Simulation summary

Compound, Symmetry, Case, Functional, Remark, Result, measured
NiAs-type BiNi, -, "biaxially strained by +1.6% in the (11-20) plane, cell otherwise fixed", DFT-PBEsol, -, density of states N(E) averaged over approximately E_F ± 0.2 eV 0.655 states/eV per atom; strain energy per atom 6.625 meV per atom; average in-plane stress (tensile positive) 3.439 GPa, -
MgCdSn2O6, R3, -, SevenNet-l3i5+D3(BJ) (machine-learned potential), -, E_f -1.8 eV atom⁻¹, -
NaLiTaNbO6, R3, -, DFT-PBEsol, -, bulk modulus B_0 107 GPa, -
Zr3Al3C5, P63/mmc, +2% biaxial strain in the (0001) plane, PET-MAD-S 1.6 (machine-learned potential), -, strain energy per atom 13.61 meV per atom; average in-plane stress (tensile positive) 8.671 GPa, -
S2SeZn3, "P3m1, trigonal", -, HSE06@PBE, -, calculated lowest direct bandgap 2.639 eV, -
B2CoNb, "Pnma, orthorhombic", -, DFT-PBE, -, E_f -0.6 eV atom⁻¹, -
CGe3Si4, "P-43m, cubic", uniaxial strain ∥ [111]: -1%, MS2, doubtful: it includes the strain energy of another functional's geometry, strain energy per atom -0.921 meV per atom, -
CdF4Pb, "P4/mmm, tetragonal", -, HSE06@PBE, -, calculated E_gap 4.4 eV, -
PtS2Se2Ti, "P3m1, trigonal", -, PBE+D3(BJ), -, ρ 6.419 g cm⁻³; mean nearest-neighbour distance 2.452 Å; lattice parameter along the a axis 3.543 Å; c-axis length 22.13 Å; mean bond length between the Ti site and its 6 nearest neighbours 2.505 Å, -
MgMnO8Ru3, "P6_3mc, hexagonal", -, PBE+U, -, largest atomic spin magnetic moment 4.520 μB, -
HfTi2VSi4, Pmmm, -, DFT-r2SCAN, -, mean atomic volume 15 Å³ per atom, -
Ba2CuSe6W, "I4/m, tetragonal", -, DFT-PBEsol, -, mean atomic volume 25 Å³ per atom, -
RuPd2NiSi8, Cm, -, PET-OMat-S (machine-learned potential), -, min. optical phonon freq. at Γ (imag. as negative) 58.59 cm-1, -
Br3OPa, "C2/m, monoclinic", strained +1.2% in shear between [100] and [010], rVV10, without LO-TO splitting, highest phonon wavenumber at q = 0 (without LO–TO splitting) 554 cm-1, -
SSiZr, "P4/nmm, tetragonal", "biaxially strained by +1.6% in the (110) plane, cell otherwise fixed", PET-MAD-S 1.6 (machine-learned potential), without LO-TO splitting, highest phonon wavenumber at q = 0 (without LO–TO splitting) 325 cm-1, "unstrained SSiZr (tetragonal PbFCl-type, P4/nmm): highest zone-centre phonon = 347 cm⁻¹ (single crystal, 300 K, Raman spectroscopy)"
MoSe4Ti, "P-6m2, hexagonal", -, GFN1-xTB (tight binding), doubtful: it relaxed to a cell whose proportions differ from the given one's by over 8%, mean atomic volume 20 Å³ per atom, -